Compound & Symmetry & System & Method & Result & lab value \\
\hline
TiRu2Al3 & P4/mmm & - & r²SCAN & calculated energy band gap 0.0 eV & - \\
PbTe & P63/mmc & +1.2% biaxial strain in the (11-20) plane & r²SCAN & atomic volume 36 A^3/atom & unstrained PbTe (Fm-3m): volume = 33.90 Å³/atom (diffraction) \\
AlB3As4 & R3m & at 20 GPa & GFN1-xTB (tight binding) & density of electronic states g(E) within roughly 0.2 eV on either side of the Fermi level 0.089 states/eV per atom & - \\
RaMg2SeS2 & Immm & - & r²SCAN & calculated energy band gap 2.5 eV & - \\
tetragonal ordered In0.5Al0.5P & No. 122 & +1.5% biaxial strain in the (001) plane & GFN1-xTB (tight binding) & atomic volume 24 A^3/atom & - \\
rhombohedral ordered Mg0.6Zn0.4O & No. 166 & +0.8% biaxial strain in the (0001) plane & GAM & atomic volume 10 A^3/atom & - \\
orthorhombic NaInS & No. 63 & - & PBEsol & atomic volume 25 A^3/atom & - \\
rhombohedral Y2NS & No. 160 & - & PET-OMat-S (machine-learned potential) & atomic volume 18 A^3/atom & - \\
monoclinic ordered BeSiP1.5Sb0.5 & No. 5 & - & HSE06 & calculated smallest direct gap 1.453 eV; harmonic mean of the directional hole effective masses 0.304 m0; Hill shear modulus 67.22 GPa; modulus of elasticity (Hill average) 161.2 GPa; Poisson's ratio (Voigt–Reuss–Hill average) 0.199; polycrystalline longitudinal sound velocity 7.383 km s⁻¹ & - \\
monoclinic PdP2 & No. 15 & -0.8% uniaxial strain along [001] & GW (G0W0 from r2SCAN) & calculated smallest direct gap 1.013 eV & - \\
monoclinic CaBiS2Cl & No. 12 & - & PBEsol & ΔHf -1.4 eV/atom & - \\
rhombohedral Ga5Al2P3Sb4 & No. 160 & -1.5% biaxial strain in the (0001) plane & PBEsol & frequency of the lowest Γ-point optical mode (negative values denote imaginary frequencies) 28.56 cm-1 & - \\